First-principles data

At the r2SCAN level, LuRu2Si2 (001) (space group #139) shows a work function φ of 2.69 eV.
At the r2SCAN level, strontium metaniobate (space group #176) shows a formation enthalpy of -3.10 eV/atom.
At the r2SCAN level, TiCuAl (space group #194) shows a formation enthalpy of -0.34 eV/atom.
At the r2SCAN level, murdochite-type PbCu6O8 shows a formation enthalpy of -0.80 eV/atom.
According to r2SCAN+U, La4Ni3O10 (space group I4/mmm) (remark: the magnetic order is undecided) has a net magnetization of 0.24 μB per atom.
According to r2SCAN+rVV10, sodium fluoride (space group #109) has a net magnetization of 0.00 μB per atom.
According to r2SCAN, Na3CaMnO5 (space group #1) has a formation enthalpy of -2.01 eV/atom.
At the r2SCAN level, Ca3Pt11B4 (space group #191) (spin-restricted) shows a formation enthalpy of -0.70 eV/atom.
At the r2SCAN+rVV10 level, Sb2SeS2 (space group #4) shows a volume of 28.2 Å3/atom.
At the r2SCAN level, LaNiAc2O6 (space group P2/m) shows a calculated density of 7.83 g/cc, an energy above the convex hull of competing phases of 88 meV per atom and a cohesive energy per atom of 6.24 eV/atom.
At the HSE06 level, magnesium tellurite (space group #182) shows a calculated Eg of 4.47 eV.
At the the learned potential PET-MAD, at its own relaxed structure and not DFT's level, NaBiO3 (space group Pnna) shows an atomic volume predicted by a machine-learning interatomic potential of 13.96 Å3/atom and a MLIP-predicted energy above the convex hull of competing phases of 8 meV per atom. Experimentally, NaBiO3 (R-3) has a volume of 14.30 Å³/atom (diffraction).
According to PBE, Li2CoGeO4 (space group #7) has a net magnetization of 0.00 μB per atom.
According to r2SCAN, MoAlSi (space group #151) has a formation enthalpy of -0.41 eV/atom.
According to r2SCAN, Fe3AlC (space group #166) has a net magnetization of 0.00 μB per atom.
At the r2SCAN level, SrNiSbH (space group #62) shows a formation enthalpy of -0.59 eV/atom.